Simulation summary

| Compound | Symmetry | System | Functional | Remark | Result | lab value |
|---|---|---|---|---|---|---|
| orthorhombic LaAlZrO5 | Amm2, #38 | at 6 GPa | WC | doubtful | hole mass (harmonic mean over directions) 4.133 m_e | - |
| fcc Co | - | no spin | r²SCAN | - | lattice constant a 3.412 Å; density 9.856 g/cm³; mean distance to the nearest neighbour 2.413 Å | Co (fcc, Fm-3m): density = 8.8 g/cm³ (298 K); Co (β, fcc, Fm-3m): a = 3.55 Å |
| monoclinic Mg5Zn2O7 | C2/m, #12 | +4.5% uniaxial strain along [010] | rigid-ion Morse (force field) | - | energy relative to the unstrained cell 11.55 meV/atom; uniaxial stress, positive in tension 8.043 GPa | - |
| 1T-SnSe2 | P-3m1, #164 | -1% biaxial strain in the (0001) plane | PBE+D3(BJ) | - | lattice constant a 3.796 Å; lattice constant c 6.064 Å; density 6.070 g/cm³; mean distance to the nearest neighbour 2.716 Å; shortest distance from Se to its first shell of neighbours 2.716 Å; longest distance from Se to its first shell of neighbours 2.716 Å | unstrained SnSe2 (CdI2 type (C6), P-3m1): a = 3.811 Å; unstrained SnSe2 (trigonal, P-3m1): density = 6.01 g/cm³ |
| rhombohedral In6AlP4As3 | R3m, #160 | +1% uniaxial strain along [0001] | GGA-PBEsol | - | mean transverse strain -0.231 % | - |
| tetragonal SiGa | I-4m2, #119 | on the lattice of SiSn | LDA | - | mean distance to the nearest neighbour 2.735 Å; mean distance from the Ga site to its 6 nearest neighbours 2.813 Å | - |
| trigonal CoNi2Si6 | P-3m1, #164 | +1% biaxial strain in the (0001) plane, other dimensions held | GGA-PBE | - | density of states within about 0.2 eV of the Fermi level 0.210 states/eV per atom; energy relative to the unstrained cell 2.997 meV/atom; mean in-plane stress, positive in tension 3.601 GPa | - |
| KLaZr2O6 | Amm2 | - | SevenNet-l3i5 (machine-learned potential) | - | lowest optical phonon at the zone centre (negative if imaginary) -34.91 cm⁻¹ | - |
| orthorhombic Hf3Ni2Si3 | Cmcm, #63 | - | r²SCAN | - | density of states within about 0.4 eV of the Fermi level 0.441 states/eV per atom | - |
| hexagonal AuGaSeTe | P-6m2, #187 | on the lattice of InGaSeTe | PBE+D3 | - | density of states within about 0.2 eV of the Fermi level 0.419 states/eV per atom | - |
| rhombohedral Sc2GaAlSe6 | R3, #146 | - | GGA-PBE | - | hole mass (harmonic mean over directions) 0.357 m_e | - |
| hexagonal MoSbBr | P-6m2, #187 | at 1 GPa | PBE+D3(BJ) | - | volume 21 Å³/atom | - |
| monoclinic PtCoNi2Ge2Si2 | Pm, #6 | - | GGA-PBE | - | density of states within about 0.2 eV of the Fermi level 0.309 states/eV per atom | - |
| InAlS3 | Cm | - | HSE | - | calculated band gap 2.0 eV | - |
| tetragonal Sr2RuTiO6 | P4/mmm, #123 | at 8 GPa | LAK | doubtful | volume 12 Å³/atom | - |
| tetragonal PbTiO3 | - | +1.6% biaxial strain in the (110) plane | GW (G0W0@PBE) | - | calculated smallest direct gap 4.018 eV | - |
| Pt2Si3 | P63/mmc | -1.5% biaxial strain in the (0001) plane | GGA-PBE | - | strain normal to the (0001) plane 0.945 % | - |
| tetragonal CdTiO2Te | P4/mmm, #123 | - | GGA-PBEsol | - | density 6.159 g/cm³; mean distance to the nearest neighbour 2.262 Å; lattice constant a 3.881 Å; lattice constant c 5.725 Å; mean distance from the Te site to its 6 nearest neighbours 2.784 Å | - |
| hexagonal MnAs | P63/mmc, #194 | - | GGA-PBEsol | - | volume 15 Å³/atom | MnAs (Pnma): volume = 16.73 Å³/atom (diffraction) |
| tetragonal WSi2 | I4/mmm, #139 | - | LDA | without LO-TO splitting | top optical phonon 451 cm-1 | WSi2 (I4/mmm): highest zone-centre phonon = 450 cm⁻¹ (film, Raman scattering) |
| monoclinic In5AlP4As2 | Cm, #8 | on the lattice of Ga5AlP4As2 | GGA-PBEsol | - | mean distance to the nearest neighbour 2.352 Å; mean distance from the In site to its 4 nearest neighbours 2.436 Å | - |
| TiNF | F-43m | on the lattice of HfNF | r²SCAN | - | calculated band gap 1.8 eV | - |
| orthorhombic Ge2C | Imma, #74 | - | GGA-PBE | - | calculated band gap 0.0 eV | - |
| hcp Ni | P63/mmc, #194 | - | GGA-PBEsol | - | bulk modulus 226 GPa | Ni (phase not stated): bulk modulus = 184.9 GPa (single crystal, 220 K, cubic, derived from single-crystal elastic constants) |
| rhombohedral Ca2NI | R-3m, #166 | -1% uniaxial strain along [11-20] | GGA-PBEsol | - | mean transverse strain 0.228 % | - |
| orthorhombic ordered Ta0.25Nb0.75P | Pmm2, #25 | - | GGA-PBE | - | volume 16 Å³/atom | - |
| rhombohedral NiAl | R-3m, #166 | +0.8% biaxial strain in the (0001) plane | EAM (force field) | - | volume 12 Å³/atom | unstrained NiAl (Pm-3m): volume = 11.96 Å³/atom (diffraction) |
| antiperovskite Fe3PdN | - | - | GGA-PBEsol | - | net moment 1.6 μB/atom | - |
| CsCl-type MgPd | Pm-3m | - | r²SCAN | - | volume 16 Å³/atom | volume = 15.19 Å³/atom (diffraction) |
| SnGe2Si3N8 | Pm | +1.2% biaxial strain in the (001) plane | GGA-PBEsol | - | lattice constant a 7.948 Å; lattice constant b 3.080 Å; lattice constant c 7.985 Å; density 4.507 g/cm³; mean distance to the nearest neighbour 1.781 Å; shortest distance from N to its first shell of neighbours 1.691 Å | - |
| Hf2ZrWC4 | C2/m | -1.5% biaxial strain in the (100) plane, other dimensions held | GGA-PBEsol | - | density of states within about 0.2 eV of the Fermi level 0.284 states/eV per atom; energy relative to the unstrained cell 11.93 meV/atom; mean in-plane stress, positive in tension -10.95 GPa | - |
| FeHf2O5 | Cmcm | - | PBE+U | - | energy of formation -3.4 eV/atom | - |